{"formula": "BiCdO2Cl", "sg": "P21/m, no. 11", "xc": "rev-vdW-DF2", "formation energy [eV per atom]": -1.32}
{"formula": "orthorhombic tin(II) selenide", "sg": "Pnma, no. 62", "case": "geometry from r2SCAN plus rVV10 nonlocal correlation", "experiment": "cohesive energy = 619 kJ/mol (heats of formation)", "xc": "diffusion Monte Carlo", "cohesive energy [eV per atom]": 3.44}
{"formula": "B2 HfRu", "sg": "Pm-3m, no. 221", "experiment": "volume = 16.77 Å³/atom (diffraction)", "xc": "OFR2", "volume [Å³ per atom]": 16.6}
{"formula": "C15 ZrMo2", "sg": "Fd-3m", "experiment": "a = 7.596 Å (C15)", "xc": "BLYP", "lattice constant a [Å]": 7.701}
{"formula": "B20 PtAl", "sg": "P213, no. 198", "experiment": "a = 4.85 Å (cubic)", "xc": "r²SCANh", "lattice constant a [Å]": 4.866}
{"formula": "cubic nickel(II) chromite", "experiment": "NiCr2O4 (Fddd): ordered moment = 1.83 μB (for Ni, 2 K, neutron powder diffraction), ordered moment = 1.49 μB (for Cr, 2 K, neutron powder diffraction)", "xc": "r²SCAN+D3", "remark": "D3 may have made this false", "spin moment of Ni [μB]": 1.58, "spin moment of Cr [μB]": 2.37}
{"formula": "LiSrAl3N4", "sg": "P-1", "xc": "PBE+D3", "formation energy [eV per atom]": -1.26}
{"formula": "monoclinic copper(II) oxide", "sg": "C2/c, no. 15", "xc": "r²SCAN+rVV10", "remark": "the highest polar mode's", "TO phonon at Γ [cm⁻¹]": 543}